CaAg (Cmcm, orthorhombic) was studied in DFT-PBEsol, where its ΔH_f equals -0.31 eV atom⁻¹. Measurements on it find a formation enthalpy of -56 kJ/mol (by solution calorimetry).